Calculated properties

hexagonal BS [P6$_3$mc] by r²SCAN+rVV10 => enthalpy of formation 0.41 eV/atom
monoclinic LuHfTi$_2$N$_4$ [P2/m] by PET-OMat-S (machine-learned potential) => V/N 11.0 Å³/atom
rhombohedral CsReF$_6$ [R$\bar{3}$m] by MACE-MPA-0 (machine-learned potential) => V/N 20.5 Å³/atom [experiment: CsReF6 (R-3): volume 18.11 Å³/atom (diffraction)]
trigonal Hf$_2$Sn$_3$S$_6$Se$_4$ [P3m1], at 2 GPa by r²SCAN+rVV10 => directionally averaged hole effective mass (harmonic mean) 0.338 m_0
trigonal In$_6$GaAlN$_8$ [P3m1], +2.4% biaxial strain in the (0001) plane by r2SCAN => V/N 14.8 Å³/atom
rhombohedral Ti$_3$PtS$_8$ [R$\bar{3}$m], at 1.5 GPa by r²SCAN+D3(BJ) => calculated E$_g$ (direct) 0.235 eV
monoclinic HfZrTiVS$_8$ [P2/m] by LDA => calculated bandgap energy 0.00 eV
hexagonal BaRuO$_3$ [P6$_3$mc], +3% biaxial strain in the (10-10) plane by PBEsol+DMFT => largest paramagnetic-state d-shell local moment at long times 0.793 μ_B, largest unscreened (instantaneous) d-shell local moment 1.705 μ_B, quasiparticle mass renormalisation 1.879
orthorhombic MnFe$_5$CoNi [Immm] by MEAM (force field) => V/N 11.7 Å³/atom
orthorhombic CI$_2$Se$_4$ [Pna2$_1$] by PET-OMat-S+D3(BJ) (machine-learned potential) (remark: doubtful: it relaxed to a cell whose proportions differ from the given one's by over 8%) => enthalpy of formation 0.13 eV/atom
Ne [Im-3m], at 2 GPa by LDA+SOC => effective mass of electrons 0.73 m_0 [experiment: Ne (solid, Fm-3m) at ambient pressure: electron mass 0.5 m_e (from Wannier series of CH3I impurity, impurity exciton spectra)]
WO3 [P-421m], -1.6% uniaxial strain along [001] by PBEsol => energy relative to the unstrained structure 1.500 meV per atom, uniaxial tensile stress (negative in compression) -1.842 GPa
tetragonal SiGe$_7$ [P$\bar{4}$m2], +3% uniaxial strain along [001], other dimensions held by M06 => calculated bandgap energy 0.91 eV
tetragonal Na$_3$AlF$_6$ [I4/mmm] by HSE06 => calculated bandgap energy 7.37 eV
trigonal Sr$_3$NiAs$_2$O$_9$ [P$\bar{3}$m1], on the lattice of Sr3NiSb2O9 by optB88-vdW => net magnetic moment μ 0.14 Bohr magnetons per atom
Al2O6BrCl [R3m], on the lattice of Tl2O6BrCl by r²SCAN0+SOC => calculated bandgap energy 4.21 eV